Computed values

Crystal	Space group	System	Method	Remark	Result	experimental value
MgSiO$_3$ post-perovskite	Cmcm	Ir replacing Mg, 1/6 substitution	HSE06	-	calculated widest gap near the Fermi level 3.125 eV; calculated gap between filled and empty levels 3.125 eV; net spin moment of the cell 1 μB; largest spin moment on one atom 0.600 μB	undoped MgSiO3 (enstatite, Pbca): band gap 8.8 eV (300 K, normal-incidence specular reflectance)
Zr2ZnO	Cmcm	-	r2SCAN	-	volume 15 Å³/atom	-
delafossite ScCuO2	R-3m	Pt substituting for Cu, 1 in 7	r2SCAN+rVV10	doubtful: it includes the strain energy of another functional's geometry	substitution energy 1.3 eV	-
In3S4	Fd-3m	-	PBEsol	-	density of states within about 0.4 eV of the Fermi level 0.327 states/eV per atom	-
CoGe	R$\bar{3}$m	-	PET-OMat-S (machine-learned potential)	-	shear modulus (Hill average) 20.05 GPa; Young's modulus (Hill average) 57.53 GPa; Poisson's ratio (Hill average) 0.434; longitudinal speed of sound in a polycrystal 4.454 km/s; transverse speed of sound in a polycrystal 1.517 km/s; elastic Debye temperature 221.1 K	CoGe (P213): Debye temperature 403 K (calorimetric, T^3 term of the low-temperature heat capacity)
Sn$_4$Ge$_3$Si$_3$	Cm	Pb replacing Ge (site 1 of 3), 1/9 substitution	HSE06	doubtful: the average over energy may be far from the value at the Fermi level itself, and can even change the other way	density of states within about 0.4 eV of the Fermi level 0.087 states/eV per atom	-
In$_2$Ga$_2$N$_3$As	R3m	(11$\bar{2}$0) facet, 8.9-Å-thick slab	r2SCAN	-	electron affinity 4.6 eV	-
Zn$_2$OSe	I$\bar{4}$2d	(110) facet, 3.6-Å-thick slab	SevenNet-l3i5 (machine-learned potential)	-	surface energy 0.3 J/m2	-
Ti$_2$CN	P$\bar{1}$	P replacing C (site 1 of 2), 1/6 substitution	LDA	-	density of states within about 0.4 eV of the Fermi level 0.349 states/eV per atom	-
InGa3Te3S	P3m1	neutral In-on-S antisite, 32-atom cell	r2SCAN	doubtful: the moment doesn't fit the electron count, so bands are partly filled on this k-mesh	net spin moment of the cell 0.778 μB; largest spin moment on one atom 0.130 μB	-
La$_2$NiAl$_4$Ge$_2$	I4/mmm	(100) facet, 6.3-Å-thick slab	LDA	-	work function 3.7 eV	-
Ba6Mo3WO18	R3	-	HSE06	-	calculated band gap 4.4 eV	-
BaTeO$_4$	P2$_1$/c	(001) facet, 6.8-Å-thick slab	HSE06	-	calculated smallest direct gap 4.321 eV	-
CoPdSi	P4/nmm	(100) facet, 14.0-Å-thick slab	PBEsol	-	magnetic moment 0.1 μB/atom	-
NbPt$_6$Ni$_2$	C2/m	(100) facet, 16.5-Å-thick slab	r2SCAN	-	mean distance to the nearest neighbour 2.624 Å; distance between the film's outermost nuclei 15.40 Å; shortest distance between two atoms 2.523 Å	-
Ta$_4$Ru	C2/m	-	r2SCAN	-	calculated band gap 0.0 eV	-
V$_2$S	P4/nmm	isolated sheet, 1-layer-thick film	vdW-DF2	-	work function 4.6 eV	-
LaRh$_4$Sn$_6$	I$\bar{4}$2m	-	BLYP	doubtful: it includes the strain energy of another functional's geometry	formation energy -0.4 eV/atom	-
HfZrCoAs	P2$_1$/m	(001) facet, 14.0-Å-thick slab	r2SCAN	-	surface energy 1.9 J/m2	-
Sr3Sc4O9	R3	Sn substituting for Sc (site 2 of 4), 1 in 8	SevenNet-l3i5 (machine-learned potential)	-	substitution energy 5.8 eV	-
Ti$_3$Ge	Pm$\bar{3}$n	neutral antisite Ti on the Ge sublattice, 32-atom simulation cell, Ge-rich chemical potentials	PBEsol	-	formation energy 2.5 eV	-
Ba3Zn4Ge2	C2/m	(110) surface, 12.4 Å film	PET-MAD-S 1.6 (machine-learned potential)	-	surface energy 0.8 J/m2	-
Y$_2$TiMnGa$_2$B	Cm	-	PBEsol	-	energy of mixing from Y2Mn2Ga2B and Y2Ti2Ga2B in the C2/m structure -12.87 meV/atom; Poisson's ratio (Hill average) 0.312; longitudinal speed of sound in a polycrystal 5.130 km/s; transverse speed of sound in a polycrystal 2.682 km/s; elastic Debye temperature 342.1 K	-
W$_3$Mo	P4/nmm	(100) facet, 4.7-Å-thick slab	HSE06	-	density of states within about 0.2 eV of the Fermi level 0.993 states/eV per atom	-